W₃HfS₄Se₄ in P6̄m2 | r²SCAN (remark: doubtful: it includes the strain energy of another functional's geometry) | ΔEf -0.9 eV/atom
HfSeO, sheet, +0.5% biaxial strain in its plane | r²SCAN | strain energy 0.764 meV/atom | mean normal membrane stress (tension positive) 0.823 N/m
HfGeSiO₆ in P2 | PBEsol | ΔEf -2.6 eV/atom
rutile SnO₂ in P4₂/mnm | GW (G0W0@PBE) | calculated bandgap 2.0 eV [experiment: band gap 3.7 eV (n-type)]
GaAlPAs in Pmm2, uniaxial strain ε = -0.8% along [010] | PBEsol (remark: without LO-TO splitting) | highest Γ-point phonon frequency 425 cm^-1
RuCo2PdSi8 in P4/mmm | SCAN | density of electronic states g(E) within roughly 0.4 eV on either side of the Fermi level 0.265 states/eV per atom
Ru₂CoNiAl₄ in R3̄m | WC (remark: doubtful: it includes the strain energy of another functional's geometry) | ΔEf -0.7 eV/atom
B1 MgS | PET-OMAD-S (machine-learned potential) | volume per atom 17 Å3/atom [experiment: volume 17.61 Å³/atom (diffraction)]